Calculated properties

Formula & Space group & System & Method & Remark & Result & measured \\
\hline
NbMoS2Se2 & P-6m2 & neutral sulfur on the molybdenum site, 24-atom cell & rev-vdW-DF2 & - & density of states within about 0.4 eV of the Fermi level 0.563 states/eV per atom & - \\
CaLa2RhO6 & R-3 & - & DFT (PBEsol) & - & formation energy -2.61 eV/atom & - \\
KRhSe2 & R-3m & - & r2SCAN meta-GGA & - & lattice constant a 3.854 Å; lattice constant c 21.34 Å & - \\
NbWS4 & P1 & neutral niobium-site vacancy, 36-atom cell & r2SCAN+D3(BJ) & - & density of states within about 0.4 eV of the Fermi level 0.481 states/eV per atom & - \\
MgScPd6 & P4/mmm & neutral magnesium on the palladium site (next to 8 Pd and 4 Sc), 32-atom cell, from the pure elements & MACE-MPA-0 (machine-learned potential) & - & formation energy -0.66 eV & - \\
Hf4Ti2Al3C3 & C2/c & boron on the carbon site (site 2 of 2), 1 in 6 & HSE06 hybrid DFT & - & density of states within about 0.4 eV of the Fermi level 0.299 states/eV per atom & - \\
InGa4Al3N8 & Cm & B substituting for Al (site 3 of 3), 1 in 9 & HSE06 hybrid DFT & doubtful: the cell isn't fully relaxed & substitution energy 2.54 eV & - \\
RbZnInAs2 & C2/m & Cu substituting for Zn, 1 in 6 & DFT-LDA & - & theoretical gap between filled and empty levels 0.000 eV & - \\
NiO & R-3m & germanium on the oxygen site, 1 in 32 & HSE06 hybrid DFT & - & net spin moment of the cell 0.000 μB; largest spin moment on one atom 1.617 μB & - \\
B2 CoSi & - & - & DFT-LDA & - & density of states within about 0.4 eV of the Fermi level 0.812 states/eV per atom; spin polarisation near the Fermi level -12.52 %; largest spin moment on one atom 0.244 μB & - \\
black P & - & bismuth substitutional, 1 in 24 & r2SCAN+D3(BJ) & - & substitution energy 0.61 eV & - \\
ordered InSe0.125S0.875 & Pm & chlorine on the sulfur site (site 4 of 7), 1 in 14 & r2SCAN meta-GGA & - & substitution energy 0.51 eV & - \\
Y6Al2O & Fm-3m & (111) surface plane, 5.5 Å film & r2SCAN meta-GGA & - & surface energy 1.11 J/m2 & - \\
IrSb & P63/mmc & platinum on the iridium site, 1 in 24 & r2SCAN+SOC & doubtful: it includes the strain energy of another functional's geometry & substitution energy -0.44 eV & - \\
Cr23C6 & Fm-3m & cadmium on the chromium site (4-fold site), 1 in 23 & HSE06 hybrid DFT & - & substitution energy 0.97 eV & - \\
Ta3Mo8 & C2/m & (001) surface plane, 11.9 Å film & HSE06 hybrid DFT & - & work function 3.80 eV & - \\
M-YTaO4 & - & chromium on the yttrium site, 1 in 4 & PBEsol+SOC & - & theoretical widest gap near the Fermi level 1.426 eV; theoretical gap between filled and empty levels 1.426 eV & undoped YTaO4 (C2/c): band gap 5.0 eV (transmittance) \\
CdZn2S3 & Imm2 & neutral zinc-site vacancy, 30-atom cell, from the pure elements & r2SCAN+D3(BJ)-ATM & - & formation energy 4.71 eV & - \\
PtB & R-3m & chlorine on the boron site, 1 in 14 & r2SCAN meta-GGA & - & lattice constant a 3.205 Å; lattice constant c 16.86 Å; mean distance from the doped site to its 7 nearest neighbours 2.637 Å; change in volume per atom 7.503 % & - \\
TiNbMo2Al12 & I4/mmm & neutral N interstitial, 32-atom cell, from the pure elements & mBEEF & doubtful: it includes the strain energy of another functional's geometry & formation energy -0.08 eV & - \\
Hf2TaC2N & P3m1 & (11-20) surface plane, 9.6 Å film & optB88-vdW & - & density of states within about 0.2 eV of the Fermi level 0.351 states/eV per atom & - \\
TiHfPt2Se8 & P2/m & - & r2SCAN+D3(BJ) & - & density 7.558 g/cm³; mean distance to the nearest neighbour 2.548 Å; lattice constant a 6.158 Å; lattice constant b 3.675 Å; lattice constant c 12.13 Å; β of the conventional cell 92.50 ° & - \\
Ag4CuNiAl2Te8 & C2 & - & DFT-LDA & - & density of states within about 0.4 eV of the Fermi level 0.594 states/eV per atom & - \\
ordered Al0.75Ga0.25N & I-42m & - & DFT (PBEsol) & - & bulk modulus 198 GPa & - \\
Cd3In2O6 & R3m & magnesium on the indium site (5-fold site), 1 in 6 & PBEsol+D3 & doubtful: a missing or small moment may come from starting with too little spin, or none & net spin moment of the cell 0.000 μB; largest spin moment on one atom 0.000 μB & - \\
Pb6STeSe4 & Cm & - & r2SCAN meta-GGA & - & volume 29.8 Å³/atom & - \\
ordered Ba0.5Ca0.5As & P-6m2 & - & MACE-MPA-0 (machine-learned potential) & - & bulk modulus 35 GPa & - \\
RuIr & P-3m1 & - & optB88-vdW & doubtful: it includes the strain energy of another functional's geometry & formation energy -0.01 eV/atom & - \\
Sc5Co4Cu & P4/mmm & (110) surface, 8.7 Å film & r2SCAN meta-GGA & - & density of states within about 0.2 eV of the Fermi level 0.837 states/eV per atom & - \\
Ni6CuAl5 & C2/m & Fe substituting for Ni (next to 7 Al, 1 Cu and 6 Ni), 1 in 12 & r2SCAN meta-GGA & - & lattice constant a 7.038 Å; lattice constant b 11.98 Å; lattice constant c 3.989 Å; mean distance from the doped site to its 14 nearest neighbours 2.624 Å; change in volume per atom -0.210 % & - \\
HfTiSi & P-62m & - & r2SCAN+SOC & - & density of states within about 0.2 eV of the Fermi level 0.469 states/eV per atom & - \\
Ti4CrGe3 & I4/mcm & (101) surface, 6.6 Å film & r2SCAN meta-GGA & doubtful & density of states within about 0.2 eV of the Fermi level 0.660 states/eV per atom; spin polarisation near the Fermi level -4.72 %; largest spin moment on one atom 3.581 μB & - \\